Relaxed structures from a DFT study of P on Bi's site in Bi2Se3 (R-3m)

They can include metastable forms and reference structures, such as a clean host or a free molecule. Learned potentials proposed many of the starting structures, and made any amorphous part.

A periodic cell (Bi19PSe30), relaxed in r2SCAN+rVV10 with forces of up to 0.19 eV/Å left:
50
Lattice="-10.3616 3.5894 0 -4.1447 -4.7858 -9.76 -6.217 -5.9823 9.76" pbc="T T T"
Se -4.163 -4.796 -9.716
Bi -12.403 -2.372 -7.781
Bi -8.282 -2.442 -7.799
Se -14.505 -3.579 -6.284
Se -10.341 -3.632 -6.267
Se -6.221 -3.634 -6.274
Se -12.393 0.055 -6.267
Se -16.585 -4.787 -3.463
Se -12.434 -4.792 -3.477
Se -8.286 -4.826 -3.483
Se -14.519 -1.214 -3.487
Se -10.394 -1.197 -3.484
Se -6.227 -1.2 -3.49
Bi -12.438 -2.375 -1.952
Bi -18.647 -5.989 -1.931
Bi -10.364 -5.987 -1.92
Bi -6.221 -5.989 -1.903
Bi -14.502 -5.93 -1.874
Bi -8.269 -2.416 -1.906
Bi -4.16 -2.392 -1.932
Bi -10.412 1.17 -1.9
Se -16.581 -7.155 0.031
Se -8.296 -7.186 0.017
Se -12.436 -7.149 0.036
Se -14.504 -3.614 -0.013
Se -10.34 -3.595 0.024
Se -6.234 -3.565 -0.04
Se -12.43 0.014 -0.036
Se -4.151 -0.022 0.012
Se -8.304 -0.022 0.056
Bi -16.509 -4.758 1.875
Bi -12.484 -4.777 1.891
Bi -8.272 -4.742 1.884
Bi -6.246 -1.277 1.888
Bi -2.054 -1.255 1.861
Bi -10.425 -1.144 1.875
Bi -10.349 -8.364 1.978
P -14.512 -1.198 2.178
Se -5.9 -5.792 3.377
Se -4.149 -2.747 3.367
Se -12.757 -2.201 3.373
Se -14.497 -5.985 3.475
Se -10.349 -5.929 3.471
Se -8.341 -2.378 3.455
Se -8.281 -7.164 6.267
Se -14.491 -3.593 6.292
Se -10.39 -3.601 6.271
Se -6.242 -3.599 6.295
Bi -12.435 -4.773 7.803
Bi -8.322 -4.785 7.827

A periodic cell (Bi19PSe30, charge +2), relaxed in r2SCAN+rVV10:
50
Lattice="-10.3616 3.5894 0 -4.1447 -4.7858 -9.76 -6.217 -5.9823 9.76" pbc="T T T"
Bi -8.274 -2.485 -7.807
Bi -12.353 -2.387 -7.756
Se -10.334 -3.667 -6.272
Se -6.195 -3.654 -6.297
Se -14.476 -3.569 -6.303
Se -12.407 0.052 -6.246
Se -8.246 -4.866 -3.5
Se -16.587 -4.778 -3.509
Se -12.423 -4.814 -3.5
Se -14.542 -1.208 -3.51
Se -10.478 -1.218 -3.549
Se -6.212 -1.157 -3.496
Bi -18.597 -5.983 -1.962
Bi -14.496 -5.971 -1.971
Bi -12.443 -2.331 -2.025
Bi -10.459 1.167 -2.003
Bi -10.362 -6.018 -1.899
Bi -6.256 -5.957 -1.922
Bi -8.253 -2.433 -1.945
Bi -4.172 -2.376 -1.94
Se -6.316 -3.523 -0.131
Se -12.347 0.046 -0.129
Se -16.564 -7.154 0.037
Se -12.433 -7.156 0.02
Se -8.284 -7.196 0.018
Se -4.128 -0.031 -0.001
Se -0.039 -0.037 0.031
Se -10.316 -3.606 0.058
Se -8.287 -0.056 0.076
Se -14.508 -2.844 0.563
Bi -8.344 -4.724 1.811
Bi -6.312 -1.281 1.809
Bi -1.961 -1.24 1.772
Bi -10.407 -1.125 1.85
Bi -10.366 -8.375 1.947
Bi -12.469 -4.871 1.952
Bi -16.561 -4.848 1.955
P -14.513 -1.727 2.549
Se -4.139 -3.14 2.972
Se -8.356 -2.371 3.412
Se -14.502 -6.046 3.508
Se -10.367 -5.926 3.468
Se -6.001 -6.011 3.592
Se -12.625 -2.407 3.566
Se -8.308 -7.123 6.232
Se -14.434 -3.602 6.3
Se -6.205 -3.592 6.292
Se -10.363 -3.481 6.292
Bi -12.438 -4.761 7.825
Bi -8.26 -4.789 7.858

A periodic cell (Bi19PSe30, charge +2), relaxed in r2SCAN+rVV10 with forces of up to 0.10 eV/Å left:
50
Lattice="-10.3616 3.5894 0 -4.1447 -4.7858 -9.76 -6.217 -5.9823 9.76" pbc="T T T"
Se -14.514 -1.21 -9.728
Bi -8.28 -2.451 -7.819
Bi -12.393 -2.447 -7.818
Se -10.326 -3.681 -6.286
Se -12.458 -0.078 -6.257
Se -14.454 -3.584 -6.248
Se -6.2 -3.601 -6.238
Se -16.594 -4.832 -3.477
Se -12.425 -4.781 -3.46
Se -8.303 -4.844 -3.508
Se -14.537 -1.277 -3.47
Se -10.392 -1.195 -3.508
Se -6.224 -1.22 -3.476
Bi -10.242 1.215 -2.097
Bi -18.62 -5.95 -1.877
Bi -6.263 -6.044 -1.937
Bi -14.498 -5.919 -1.857
Bi -10.339 -5.946 -1.885
Bi -4.303 -2.503 -1.916
Bi -12.474 -2.442 -1.901
Bi -8.319 -2.426 -1.945
Se -6.119 -3.535 -0.166
Se -12.44 -7.217 0.003
Se -8.287 -7.21 0.029
Se -14.539 -3.614 -0.023
Se -8.343 -0.042 0
Se -4.104 -0.041 0.007
Se -16.564 -7.138 0.057
Se -10.286 -3.614 0.086
Se -12.64 -0.126 0.243
Bi -12.578 -4.726 1.839
Bi -10.371 -8.4 1.926
Bi -6.172 -1.259 1.851
Bi -1.954 -1.149 1.936
P -14.097 -0.948 1.903
Bi -10.279 -1.187 1.954
Bi -16.628 -4.852 2.056
Bi -8.392 -4.86 2.116
Se -4.045 -2.697 3.306
Se -12.704 -2.167 3.327
Se -14.495 -6.011 3.494
Se -10.474 -5.93 3.486
Se -8.283 -2.403 3.513
Se -6.579 -6.199 4.039
Se -7.937 -6.991 5.819
Se -14.407 -3.641 6.282
Se -10.381 -3.599 6.266
Se -6.174 -3.521 6.291
Bi -8.235 -4.689 7.747
Bi -12.32 -4.806 7.872

A periodic cell (Bi37PSe57), relaxed in r2SCAN+rVV10:
95
Lattice="-4.1447 9.5717 -9.76 -14.5063 3.5894 0 -4.1447 11.9646 9.76" pbc="T T T"
Se -4.148 9.576 -9.744
Bi -8.295 11.94 -7.827
Bi -16.578 11.965 -7.82
Bi -12.443 11.974 -7.819
Se -4.144 7.171 -6.269
Se -14.504 10.756 -6.269
Se -10.371 10.761 -6.267
Se -6.217 10.769 -6.269
Se -16.571 14.369 -6.27
Se -12.405 14.4 -6.301
Se -8.296 14.363 -6.308
Se -10.37 5.971 -3.499
Se -6.223 5.982 -3.507
Se -16.573 9.565 -3.513
Se -12.427 9.564 -3.512
Se -8.291 9.564 -3.506
Se -4.14 9.569 -3.524
Se -14.503 13.154 -3.517
Se -10.384 13.178 -3.508
Se -6.221 13.17 -3.508
Se -8.29 16.749 -3.478
Se -16.585 16.763 -3.514
Se -12.384 16.786 -3.523
Bi -14.498 8.373 -1.955
Bi -6.21 8.379 -1.958
Bi -16.579 11.955 -1.963
Bi -12.43 11.975 -1.978
Bi -18.66 15.552 -1.966
Bi -10.376 15.558 -1.978
Bi -16.592 19.154 -1.955
Bi -12.436 4.79 -1.917
Bi -8.29 4.787 -1.949
Bi -4.145 4.831 -1.917
Bi -10.357 8.369 -1.95
Bi -8.252 11.941 -1.912
Bi -14.55 15.538 -1.932
Bi -6.219 15.551 -1.934
Bi -12.421 19.132 -1.944
Bi -8.279 19.146 -1.902
Se -4.144 7.158 -0.066
Se -6.236 10.778 -0.07
Se -16.55 14.374 -0.085
Se -10.36 3.59 0.001
Se -6.216 3.618 0.015
Se -2.075 3.621 0.016
Se -12.443 7.185 -0.01
Se -8.282 7.184 -0.024
Se -14.512 10.758 -0.024
Se -10.34 10.755 0.009
Se -12.469 14.34 0.005
Se -8.279 14.331 0.025
Se -18.654 17.934 -0.019
Se -14.544 17.928 0.007
Se -10.365 17.94 0.01
Se -20.732 21.531 0.005
Se -16.583 21.534 0.007
Se -12.449 21.531 0.015
Bi -6.158 6.001 1.85
Bi -16.647 9.592 1.843
Bi -8.255 9.614 1.843
Bi -6.247 13.086 1.843
Bi -14.57 13.198 1.838
Bi -16.578 16.676 1.845
Bi -14.505 6.001 1.945
Bi -10.35 6.001 1.934
Bi -12.454 9.574 1.941
Bi -10.405 13.155 1.941
Bi -8.277 16.728 1.946
Bi -12.427 16.755 1.933
Bi -18.653 20.311 1.941
Bi -14.535 20.325 1.942
Bi -10.363 20.332 1.933
P -4.155 9.568 2.224
Se -5.921 8.55 3.379
Se -16.885 12.139 3.376
Se -18.658 15.203 3.377
Se -14.521 15.542 3.446
Se -14.548 8.416 3.468
Se -10.323 8.401 3.459
Se -12.502 11.975 3.466
Se -8.302 11.955 3.45
Se -10.373 15.547 3.496
Se -6.211 15.491 3.468
Se -16.602 19.078 3.469
Se -12.445 19.136 3.49
Se -14.534 10.787 6.257
Se -10.361 10.769 6.263
Se -6.22 10.773 6.289
Se -8.292 14.323 6.264
Se -16.579 14.357 6.294
Se -12.436 14.354 6.269
Se -18.66 17.916 6.26
Bi -14.5 13.171 7.846
Bi -10.347 13.155 7.815
Bi -6.238 13.161 7.82

A periodic cell (Bi37PSe57, charge +2), relaxed in r2SCAN+rVV10:
95
Lattice="-4.1447 9.5717 -9.76 -14.5063 3.5894 0 -4.1447 11.9646 9.76" pbc="T T T"
Bi -12.465 11.95 -7.831
Bi -8.304 11.927 -7.823
Bi -16.576 11.964 -7.808
Se -4.153 7.181 -6.263
Se -14.52 10.746 -6.272
Se -10.381 10.754 -6.254
Se -6.221 10.765 -6.263
Se -8.319 14.314 -6.259
Se -16.582 14.377 -6.269
Se -12.453 14.377 -6.271
Se -16.6 16.796 -3.557
Se -12.345 16.864 -3.598
Se -10.373 5.983 -3.495
Se -6.236 5.99 -3.509
Se -8.269 9.548 -3.507
Se -16.58 9.573 -3.522
Se -12.426 9.564 -3.502
Se -4.157 9.582 -3.537
Se -14.564 13.126 -3.522
Se -10.478 13.215 -3.543
Se -6.231 13.195 -3.534
Se -8.295 16.746 -3.463
Bi -4.155 4.803 -1.988
Bi -14.508 8.392 -1.955
Bi -6.263 8.43 -1.983
Bi -16.573 12.002 -1.986
Bi -12.45 11.977 -1.989
Bi -8.266 11.982 -1.96
Bi -18.676 15.577 -1.996
Bi -14.578 15.582 -1.978
Bi -10.416 15.611 -2.046
Bi -16.606 19.178 -1.995
Bi -12.388 19.203 -2.006
Bi -12.438 4.799 -1.928
Bi -8.301 4.799 -1.935
Bi -10.377 8.346 -1.921
Bi -6.204 15.567 -1.935
Bi -8.277 19.163 -1.896
Se -6.322 10.841 -0.152
Se -16.486 14.434 -0.181
Se -18.645 17.955 -0.054
Se -0.019 0.021 0.005
Se -10.367 3.604 0.014
Se -6.22 3.637 0.035
Se -2.09 3.637 0.032
Se -12.444 7.205 -0.004
Se -8.284 7.202 0.002
Se -14.549 10.76 -0.008
Se -10.341 10.763 0.039
Se -12.505 14.336 0.023
Se -8.272 14.325 0.023
Se -14.565 17.921 -0.011
Se -10.38 17.959 -0.009
Se -12.457 21.538 0.009
Se -20.747 21.556 -0.011
Se -16.58 21.558 -0.019
Se -4.168 7.946 0.552
Bi -6.34 13.129 1.749
Bi -16.482 16.722 1.749
Bi -8.339 9.635 1.817
Bi -14.506 13.233 1.786
Bi -14.527 5.976 1.948
Bi -10.384 6.015 1.917
Bi -16.612 9.519 1.941
Bi -12.474 9.602 1.919
Bi -12.404 16.782 1.94
Bi -8.29 16.776 1.943
Bi -18.669 20.294 1.935
Bi -10.375 20.334 1.93
Bi -6.24 5.922 1.964
Bi -10.42 13.191 1.96
Bi -14.53 20.352 1.958
P -4.162 9.052 2.544
Se -18.662 14.812 2.957
Se -10.352 8.436 3.447
Se -8.314 11.999 3.436
Se -6.227 15.507 3.436
Se -14.508 15.569 3.419
Se -16.602 19.076 3.441
Se -14.555 8.406 3.492
Se -12.516 12.013 3.456
Se -10.374 15.582 3.504
Se -12.449 19.152 3.497
Se -6.034 8.367 3.592
Se -16.795 11.951 3.571
Se -14.546 10.817 6.24
Se -10.356 10.837 6.249
Se -6.212 10.856 6.275
Se -16.603 14.385 6.278
Se -12.445 14.377 6.278
Se -8.295 14.473 6.312
Se -18.661 17.925 6.267
Bi -14.522 13.202 7.832
Bi -10.404 13.172 7.87
Bi -6.193 13.195 7.877

A periodic cell (Bi19PSe30, charge +2), relaxed in HSE06:
50
Lattice="-10.3616 3.5894 0 -4.1447 -4.7858 -9.76 -6.217 -5.9823 9.76" pbc="T T T"
Bi -8.268 -2.488 -7.828
Bi -12.344 -2.385 -7.778
Se -10.333 -3.651 -6.321
Se -14.459 -3.563 -6.349
Se -6.19 -3.641 -6.339
Se -12.399 0.048 -6.289
Se -8.239 -4.859 -3.454
Se -16.588 -4.791 -3.472
Se -12.435 -4.806 -3.459
Se -14.546 -1.212 -3.475
Se -10.508 -1.205 -3.516
Se -6.204 -1.148 -3.455
Bi -18.59 -5.985 -1.953
Bi -14.496 -5.991 -1.971
Bi -12.449 -2.318 -2.02
Bi -10.473 1.164 -1.987
Bi -10.369 -6.027 -1.892
Bi -6.268 -5.961 -1.919
Bi -8.238 -2.434 -1.93
Bi -4.176 -2.368 -1.926
Se -6.324 -3.518 -0.136
Se -12.338 0.056 -0.125
Se -8.29 -7.188 0.014
Se -16.567 -7.147 0.037
Se -12.426 -7.148 0.018
Se -4.127 -0.042 0
Se -0.051 -0.039 0.035
Se -10.298 -3.61 0.06
Se -8.283 -0.072 0.084
Se -14.508 -2.821 0.573
Bi -8.365 -4.721 1.794
Bi -6.32 -1.283 1.791
Bi -1.945 -1.231 1.754
Bi -10.393 -1.119 1.839
Bi -10.364 -8.377 1.927
Bi -12.473 -4.865 1.947
Bi -16.557 -4.843 1.948
P -14.515 -1.747 2.546
Se -4.14 -3.169 2.934
Se -10.38 -5.929 3.424
Se -8.352 -2.366 3.367
Se -14.499 -6.047 3.464
Se -5.991 -6.033 3.586
Se -12.632 -2.418 3.55
Se -8.312 -7.129 6.278
Se -14.42 -3.591 6.331
Se -6.214 -3.607 6.342
Se -10.361 -3.487 6.326
Bi -12.44 -4.746 7.836
Bi -8.263 -4.795 7.879

A periodic cell (Bi19PSe30), relaxed in HSE06:
50
Lattice="-10.3616 3.5894 0 -4.1447 -4.7858 -9.76 -6.217 -5.9823 9.76" pbc="T T T"
Se -4.168 -4.802 -9.711
Bi -12.401 -2.371 -7.805
Bi -8.279 -2.448 -7.818
Se -14.498 -3.576 -6.329
Se -10.342 -3.625 -6.317
Se -6.218 -3.627 -6.321
Se -12.398 0.045 -6.314
Se -16.592 -4.783 -3.418
Se -12.434 -4.781 -3.433
Se -8.285 -4.82 -3.431
Se -14.521 -1.219 -3.44
Se -10.409 -1.195 -3.444
Se -6.227 -1.194 -3.448
Bi -18.649 -5.989 -1.915
Bi -10.366 -5.987 -1.905
Bi -6.228 -5.99 -1.886
Bi -14.504 -5.922 -1.854
Bi -12.438 -2.369 -1.937
Bi -8.265 -2.414 -1.885
Bi -4.172 -2.39 -1.911
Bi -10.42 1.167 -1.884
Se -6.252 -3.551 -0.052
Se -8.293 -7.184 0.018
Se -16.582 -7.145 0.031
Se -12.437 -7.139 0.036
Se -14.508 -3.638 -0.018
Se -10.332 -3.597 0.029
Se -12.411 0.03 -0.044
Se -4.148 -0.029 0.015
Se -8.306 -0.034 0.063
Bi -2.043 -1.251 1.839
Bi -16.502 -4.766 1.856
Bi -12.486 -4.788 1.869
Bi -8.278 -4.737 1.864
Bi -6.249 -1.282 1.867
Bi -10.421 -1.136 1.854
Bi -10.344 -8.367 1.958
P -14.509 -1.198 2.179
Se -5.891 -5.79 3.34
Se -4.148 -2.757 3.33
Se -12.763 -2.197 3.34
Se -14.491 -5.99 3.43
Se -10.345 -5.932 3.42
Se -8.336 -2.376 3.406
Se -8.295 -7.169 6.32
Se -14.478 -3.588 6.335
Se -10.384 -3.623 6.32
Se -6.248 -3.601 6.339
Bi -12.432 -4.768 7.815
Bi -8.324 -4.79 7.843

A periodic cell (Bi19PSe30, charge +2), relaxed in DD-RSH-CAM:
50
Lattice="-10.3616 3.5894 0 -4.1447 -4.7858 -9.76 -6.217 -5.9823 9.76" pbc="T T T"
Bi -8.268 -2.485 -7.821
Bi -12.347 -2.386 -7.772
Se -10.331 -3.654 -6.306
Se -14.462 -3.562 -6.335
Se -6.192 -3.645 -6.326
Se -12.399 0.051 -6.274
Se -8.235 -4.86 -3.463
Se -16.59 -4.791 -3.489
Se -12.433 -4.808 -3.481
Se -14.547 -1.214 -3.494
Se -10.507 -1.21 -3.526
Se -6.207 -1.149 -3.47
Bi -18.593 -5.986 -1.957
Bi -14.497 -5.983 -1.976
Bi -12.452 -2.324 -2.024
Bi -10.468 1.165 -1.99
Bi -10.368 -6.024 -1.897
Bi -6.261 -5.964 -1.921
Bi -8.243 -2.431 -1.934
Bi -4.175 -2.371 -1.935
Se -6.318 -3.521 -0.136
Se -12.344 0.051 -0.127
Se -8.29 -7.191 0.012
Se -16.566 -7.148 0.036
Se -12.429 -7.148 0.016
Se -4.127 -0.039 -0.004
Se -0.048 -0.039 0.034
Se -10.302 -3.609 0.06
Se -8.284 -0.068 0.083
Se -14.508 -2.816 0.58
Bi -8.355 -4.725 1.802
Bi -6.313 -1.284 1.797
Bi -1.952 -1.236 1.759
Bi -10.397 -1.124 1.845
Bi -10.364 -8.378 1.933
Bi -12.472 -4.861 1.95
Bi -16.556 -4.84 1.952
P -14.515 -1.745 2.559
Se -4.14 -3.166 2.947
Se -10.377 -5.926 3.437
Se -8.349 -2.367 3.379
Se -14.5 -6.044 3.48
Se -5.991 -6.03 3.601
Se -12.633 -2.417 3.566
Se -8.309 -7.128 6.261
Se -14.424 -3.596 6.316
Se -6.212 -3.605 6.327
Se -10.362 -3.482 6.313
Bi -12.44 -4.748 7.832
Bi -8.263 -4.792 7.872

A periodic cell (Bi19PSe30), relaxed in DD-RSH-CAM with forces of up to 0.13 eV/Å left:
50
Lattice="-10.3616 3.5894 0 -4.1447 -4.7858 -9.76 -6.217 -5.9823 9.76" pbc="T T T"
Se -4.167 -4.798 -9.714
Bi -12.406 -2.373 -7.802
Bi -8.278 -2.44 -7.814
Se -14.499 -3.575 -6.319
Se -10.344 -3.628 -6.315
Se -6.22 -3.632 -6.312
Se -12.392 0.051 -6.307
Se -14.519 -1.22 -3.454
Se -6.226 -1.195 -3.459
Se -16.59 -4.783 -3.42
Se -12.44 -4.786 -3.444
Se -8.287 -4.822 -3.433
Se -10.4 -1.197 -3.445
Bi -18.653 -5.992 -1.919
Bi -10.371 -5.988 -1.91
Bi -6.222 -5.984 -1.888
Bi -14.504 -5.927 -1.857
Bi -12.441 -2.372 -1.939
Bi -8.262 -2.411 -1.89
Bi -4.176 -2.397 -1.916
Bi -10.413 1.174 -1.885
Se -16.584 -7.152 0.031
Se -8.294 -7.185 0.018
Se -12.435 -7.145 0.036
Se -14.506 -3.62 -0.016
Se -10.334 -3.597 0.027
Se -6.242 -3.56 -0.047
Se -12.423 0.022 -0.045
Se -4.148 -0.024 0.011
Se -8.304 -0.029 0.061
Bi -2.045 -1.256 1.844
Bi -16.499 -4.764 1.861
Bi -12.49 -4.784 1.873
Bi -8.264 -4.737 1.868
Bi -6.245 -1.285 1.87
Bi -10.425 -1.138 1.859
Bi -10.347 -8.37 1.962
P -14.51 -1.197 2.174
Se -5.893 -5.793 3.35
Se -4.146 -2.751 3.337
Se -12.762 -2.199 3.347
Se -14.493 -5.985 3.447
Se -10.342 -5.926 3.421
Se -8.338 -2.374 3.412
Se -8.299 -7.172 6.318
Se -14.487 -3.594 6.324
Se -10.385 -3.617 6.316
Se -6.244 -3.601 6.329
Bi -12.44 -4.769 7.813
Bi -8.316 -4.785 7.839
